1. monoclinic N<sub>5</sub>PSr<sub>9</sub> (Cm, No. 8): BLYP (remark: doubtful: it includes the strain energy of another functional's geometry) E<sub>f</sub> -0.9 eV/atom
2. hexagonal HgP<sub>2</sub> (P6<sub>3</sub>/mmc, No. 194): r2SCAN (remark: doubtful: it relaxed to a cell whose proportions differ from the given one's by over 8%) calculated E<sub>g</sub> 0.4 eV
3. monoclinic ordered In<sub>0.75</sub>Al<sub>0.25</sub>As (Pm, No. 6): PBEsol lowest ω<sub>opt</sub>(Γ) (< 0 if imaginary) 39.29 cm-1
4. Cs4Bi3SbN4 (Cm): PBEsol (remark: doubtful: the cell isn't fully relaxed) DOS near E<sub>F</sub> (about ±0.4 eV) 0.632 states/eV per atom, modulus of rigidity (Hill average) 5.44 GPa, Young's modulus (Voigt–Reuss–Hill average) 13.99 GPa, maximum phonon frequency at Γ (simulation cell) 1981 cm-1, excess enthalpy over a mechanical mixture of C2/m CsBiN and C2/m CsSbN -0.055 meV/atom, Poisson's ratio (Hill) 0.286
5. tetragonal AlAu<sub>2</sub>InSe<sub>4</sub> (I-4, No. 82): HSE06 calculated minimum direct energy gap 0.492 eV, hole conductivity effective mass (directional harmonic mean) 0.181 m₀
6. MgZnSeTe (Cc): r2SCAN cell length a 8.580 Å, cell parameter along the b axis 8.577 Å, lattice parameter c 7.343 Å, mass per unit volume 4.451 g cm⁻³, mean nearest-neighbour distance 2.547 Å, lattice angle β of the conventional cell 125.1 degrees
7. tetragonal AgAl<sub>6</sub>La (P4/mmm, No. 123): PET-OMat-S (machine-learned potential) lowest ω<sub>opt</sub>(Γ) (< 0 if imaginary) 50.35 cm-1
8. rhombohedral GaNTi<sub>2</sub> (R3m, No. 160): LAK (remark: doubtful: it includes the strain energy of another functional's geometry) E<sub>f</sub> -1.2 eV/atom
9. rhombohedral Cl<sub>6</sub>CsInK<sub>2</sub> (R3, No. 146): PET-MAD-S 1.6+D3(BJ) (machine-learned potential) E<sub>f</sub> -2.0 eV/atom
10. monoclinic Cd<sub>6</sub>S<sub>5</sub>Se (C2/m, No. 12): r2SCAN cell volume per atom 21 Å³ per atom
11. BeHg2Zn2Se5 (I-4m2), -1.2% uniaxial strain along [100]: PET-OMAD-S+D3(BJ) (machine-learned potential) cell volume per atom 23 Å³ per atom
12. trigonal ordered Ga<sub>0.75</sub>Al<sub>0.25</sub>N (P3m1, No. 156), -2.4% equibiaxial strain in (0001): vdW-DF3-opt2 calculated E<sub>g</sub> 2.3 eV; vs expt.: Ga0.75Al0.25N (alloy, P63mc): band gap = 3.95 eV (film, 106 nm, 300 K, spectroscopic ellipsometry)